| Crystal | Symmetry | Case | Functional | Remark | Result | experiment |
|---|---|---|---|---|---|---|
| CaMg2AsP | P21/c | - | r2SCAN meta-GGA | - | net spin moment 0.00 Bohr magnetons per atom | - |
| RbHf₆N₈ | P2/m | - | r2SCAN meta-GGA | - | atomic volume 14.8 Å³ per atom | - |
| Ba₃AgCdS₃F₃ | C222 | - | r2SCAN meta-GGA | - | atomic volume 22.6 Å³ per atom | - |
| Li₄CaLaSbTe₂Se | P3m1 | - | r²SCAN+rVV10 | - | rigidity modulus 24 GPa; Young's modulus E 60 GPa | - |
| SrLa₇Cr₄Ru₄O₂₄ | P1 | - | r2SCAN meta-GGA | - | ρ_calc 7.04 g/cm3; energy relative to competing phases 31 meV atom⁻¹; atomisation energy per atom 6.15 eV atom⁻¹; density of states at the Fermi level 0.32 per eV per atom | - |
| Zn₅BeGa₂Al₁₀O₂₄ | C2 | - | HSE06 hybrid DFT | - | calculated band gap 5.84 eV | - |
| (001)-oriented Sr₂MgSe₃ surface | Cmc2₁ | - | r²SCAN+rVV10 | - | specific surface energy 0.48 J/m^2 | - |
| MoHg7As7P6 | R3 | - | r2SCAN meta-GGA | - | maximum local moment m_max 2.06 Bohr magnetons; net magnetization 0.00 T; energy gain of the FM state over the most stable alternative spin configuration -4 meV per magnetic atom | - |
| (213̄4)-oriented Mg₃WO₆ surface | R3̄ | - | r2SCAN meta-GGA | - | specific surface energy 1.27 J/m^2 | - |
| titanium(III) oxide | C2/c | - | r²SCAN+U | - | incompressibility 181 GPa | Ti2O3 (R-3c): bulk modulus 206 GPa (powder, synchrotron X-ray diffraction in a diamond anvil cell) |
| (123̄2)-oriented BaCu₆HgIn₆O₁₄ surface | R3̄ | - | r2SCAN meta-GGA | - | IP 4.66 eV | - |
| (0001)-oriented NaNbSe₂ surface | P6₃/mmc | - | r²SCAN+rVV10 | may be polar | specific surface energy 1.09 J/m^2 | - |
| (112̄1)-oriented BaScGa surface | P6̄2m | - | DFT (PBEsol) | - | specific surface energy 0.65 J/m^2 | - |
| (011̄4)-oriented Hf₅TiC₆ surface | P3̄m1 | - | r2SCAN meta-GGA | - | specific surface energy 1.82 J/m^2 | - |
| Ag3CrF6 | R-3 | - | r2SCAN meta-GGA | - | atomic volume 13.8 Å³ per atom | - |
| Sc₂Ni₂In | P4/mbm | - | r2SCAN meta-GGA | - | rigidity modulus 46 GPa; Young's modulus E 121 GPa | - |
| SrIn2As2 | P63/mmc | - | HSE06 hybrid DFT | - | net spin moment 0.00 Bohr magnetons per atom | - |
| BaCaHfO₄ | Cmcm | - | HSE06 hybrid DFT | - | ΔE_f -3.26 eV atom⁻¹ | - |
| Pt₂NiAl | P4/mmm | - | r2SCAN meta-GGA | - | rigidity modulus 108 GPa; Young's modulus E 279 GPa | - |
| Cs₃RbTlAl₃S₈ | C2 | - | r2SCAN meta-GGA | - | minimum directional electron effective mass 0.76 m₀; largest principal value of the conduction-band effective mass tensor 2.75 m₀; vertical energy gap from the conduction band edge to the next band up 1.88 eV; smallest splitting between the lowest and next conduction bands near the conduction band minimum 1.86 eV; energy separation between the CBM and the opposite-spin conduction band edge 0.00 eV; m_h* along the lightest direction 2.48 m₀ | - |
| Ni₅Ir₂Al₅Si₃ | R3m | - | r2SCAN meta-GGA | - | ΔE_f -0.64 eV atom⁻¹ | - |
| (110)-oriented AgAuZn₂ surface | Fm3̄m | - | r2SCAN meta-GGA | - | vacuum work function 4.72 eV | - |
| LiNiCuZnSb2 | I212121 | (101) surface | r2SCAN meta-GGA | - | r2SCAN energy change on adsorption of H₂ without dissociation -0.15 eV | - |
| Li₂CaMg₄Al₂N₆ | P1̄ | - | HSE06 hybrid DFT | - | calculated band gap 3.50 eV | - |